According to PBE0, Ga5P2AsBi2 (space group C2) has a computed smallest direct gap of 1.203 eV.

According to B1WC, CuAuRb2S2 (space group C2/m) has a computed smallest direct gap of 2.555 eV.

According to HSE06 hybrid DFT, HgP2 (space group Pna2_1) (-0.75% uniaxial strain along [001]) has a computed smallest direct gap of 2.077 eV.

According to PBE0, K2CdCl2Br2 (space group I4/mmm) has a computed smallest direct gap of 4.954 eV, a shear modulus (Hill average) of 8.24 GPa, a Young's modulus (Hill average) of 21.67 GPa, an elastic constant C11 of 38.07 GPa, an elastic constant C12 of 9.13 GPa and an elastic constant C13 of 12.05 GPa.

According to M11, ZrSiC2 (space group P6_3mc) has a computed smallest direct gap of 5.938 eV.

At the HSE06+D3(BJ) level, AlGa2Te3 (space group C2/m) (+2.4% uniaxial strain along [010], other dimensions held) shows a computed smallest direct gap of 1.805 eV.

Experimentally, Lu2O3 (Ia-3) has a band gap of 5.5 eV (optical edge). At the HSE06 hybrid DFT level, lutetium oxide (space group R-3) shows a computed smallest direct gap of 5.604 eV.

According to r2SCAN meta-GGA, BAl2P2As (space group P3m1) has a computed smallest direct gap of 0.881 eV.

At the HSE06 hybrid DFT level, NaAgCdGeO4 (space group I-4) (on the lattice of NaAgCdPbO4) shows a computed smallest direct gap of 2.161 eV.

At the DFT (PBEsol) level, HfTlCsF6 (space group P312) shows a computed smallest direct gap of 5.344 eV.

At the PBE0 level, ferruccite (sodium tetrafluoroborate) (space group Cmcm) (at 4.5 GPa) shows a computed smallest direct gap of 12.01 eV.

According to HSE06 hybrid DFT, Fe2PbS4 (space group I4/m) has a computed smallest direct gap of 2.191 eV and a largest spin moment on one atom of 3.726 μB.

According to HSE06 hybrid DFT, TaAu3Se4 (space group P-43m) has a computed smallest direct gap of 1.908 eV.

In experiments on unstrained Sr2YNbO6 (P21/c), the band gap is 3.9 eV (powder, diffuse reflectance). According to DFT (PBEsol), strontium yttrium niobate (space group C2/m) (on the lattice of Sr2ScNbO6) has a computed smallest direct gap of 3.496 eV.

According to rev-vdW-DF2, InSbGeTe4 (space group R3m) (remark: doubtful: the gap is so narrow that the bands may be crossed or inverted) has a computed smallest direct gap of 0.726 eV.

At the HSE06 hybrid DFT level, AuCa2Sb (space group Fm-3m) (on the lattice of Ca2AuBi) shows a computed smallest direct gap of 0.344 eV.

At the HSE06 hybrid DFT level, AlPtTa (space group F-43m) shows a computed smallest direct gap of 1.214 eV.

At the HSE06 hybrid DFT level, PtSn2Se6 (space group P-31m) (+0.75% biaxial strain in the (0001) plane) shows a computed smallest direct gap of 1.690 eV.

At the PBEsol+D3(BJ) level, InCa2PN4 (space group Pmn2_1) shows a computed smallest direct gap of 0.917 eV.

According to GW (G₀W₀@HSE06), AlYCO (space group P6_3mc) has a computed smallest direct gap of 3.507 eV.

According to HSE06 hybrid DFT, SnGe4Se4Te (space group R3m) (+1.5% biaxial strain in the (0001) plane, other dimensions held) has a computed smallest direct gap of 0.796 eV, an energy relative to the unstrained cell of 4.032 meV/atom and a mean in-plane stress, positive in tension of 1.666 GPa.

At the r2SCANh level, CaCsCO3F (space group P-6m2) shows a computed smallest direct gap of 5.820 eV.

At the TASK level, AlGa5P3Sb3 (space group P3m1) (on the lattice of Ga5AlP3As3) shows a computed smallest direct gap of 0.200 eV.

According to B3PW91, BiNb2Li3O9 (space group P-3m1) has a computed smallest direct gap of 3.869 eV.